monoclinic Zn8PbHgSe6Te4 [C2]
functional: r²SCANh
computed min. direct gap: 1.696 eV

cubic SiO2 [Ia-3d], (111) biaxial strain, ε = -0.75%
functional: HSE06
computed min. direct gap: 7.430 eV
expt.: unstrained SiO2 (P42/mnm): optical gap 8.75 eV (single crystal, 290 K, optical absorption threshold)